Computed values

| compound | symmetry | functional | result | expt. |
|---|---|---|---|---|
| ScCuO$_2$ | P$\bar{6}$m2, No. 187 | GGA-PBE | atomic volume 12.5 A^3/atom | ScCuO2 (P63/mmc): volume = 12.77 Å³/atom (100 K, diffraction) |
| AlInO$_3$ | Cm, No. 8 | PBE0@PBE | computed bandgap 3.87 eV | - |